DFT results

(100)-oriented rutile titania surface [P4_2/mnm], 11.5 Å thick
functional: HSEsol
ionization potential: 8.74 eV
measured: TiO2 (P42/mnm): ionisation energy 8.2 eV ((110) face)

vacancy-ordered double perovskite cesium hexachlorohafnate, Te incorporated on the Cl sublattice, 1 of 24 replaced
functional: DFT (PBE)
lattice constant a: 10.80 Å
mean distance from the doped site to its nearest neighbour: 2.896 Å
change in volume per atom: 2.213 %